formula	symmetry	case	method	remark	result	observed
Ag2S	Cmcm	-	HSE06	-	atomic volume 22.4 A^3/atom	Ag2S (P21/c): volume = 17.97 Å³/atom (diffraction)
orthorhombic Ti<sub>2</sub>BN	No. 63	(101)-oriented surface	r²SCAN+rVV10	-	specific surface energy 2.43 J/m^2	-
orthorhombic MgGa<sub>2</sub>SiN<sub>4</sub>	No. 31	-	r²SCAN	-	theoretical density 4.69 g cm⁻³; signed distance to the hull of all other phases (positive above) 6 meV per atom; E<sub>coh</sub> 4.91 eV per atom	-
monoclinic Mg<sub>3</sub>Nb<sub>2</sub>O<sub>8</sub>	No. 12	-	r²SCAN	-	formation energy from the elements -2.95 eV per atom	-
orthorhombic BaAg<sub>2</sub>F<sub>4</sub>	No. 62	(100)-oriented surface	r²SCAN	-	specific surface energy 0.49 J/m^2	-
orthorhombic Cu<sub>2</sub>ZnSiS<sub>4</sub>	-	-	r²SCAN	-	BTE-calculated LTC along the a axis at 300 K using r2SCAN 7.88 W/m·K; r2SCAN lattice thermal conductivity κ<sub>L</sub> in the b direction at 300 K from the phonon Boltzmann equation 6.57 W/m·K; phonon thermal conductivity along the c axis at 300 K from r2SCAN Boltzmann transport calculations 8.53 W/m·K; MFP below which phonons contribute 50% of κ<sub>lat</sub> at 300 K (r²SCAN, BTE) 203.6 nm; isotopically pure average lattice thermal conductivity at 300 K (r2SCAN, BTE) 7.72 W/m·K; 4ph scattering rate Γ<sub>4ph</sub> normalised by the total rate for heat-carrying modes at 300 K (BTE with r2SCAN force constants) 13.0 %	-
tetragonal Ta<sub>4</sub>CoAs	No. 125	-	r²SCAN+rVV10	-	formation energy from the elements -0.45 eV per atom	-
Sr3Cu2Si3	Amm2	-	r²SCAN	the magnetic order is undecided	largest local moment 0.02 μ_B; μ<sub>0M</sub> 0.03 T; Fermi-level spin polarization magnitude 33 %	-